Calculations on β-BaZn2As2 (I4/mmm) with r²SCAN yield a shear modulus of 27.7 GPa and a Young's modulus of 71 GPa.
Calculations on rutile MoO₂ (P4₂/mnm, tetragonal) with r2SCAN+U+rVV10 yield a density of 6.17 g/cm³, an energy above competing phases of -106 meV/atom and a states at Fermi level of 0.10 per eV per atom. In the lab, MoO2 (P21/c) shows a density of 6.47 g/cm³ (given as specific gravity).
With HSE06, we obtain for Sr2Sb2O2Se3 (C2/c) a computed least direct gap of 2.10 eV. Measurements on Sr2Sb2O2Se3 (P21/c) find an optical gap of 1.72 eV (at an unstated temperature, by diffuse reflectance, on a powder).
With r2SCAN+U+rVV10, we obtain for MnBr2 (C2/m) a density of 4.47 g/cm³ and an energy above competing phases of 25 meV/atom. When MnBr2 (CdI2 type, P-3m1) is measured, the density is 4.385 g/cm³ (298 K, pycnometry in toluene).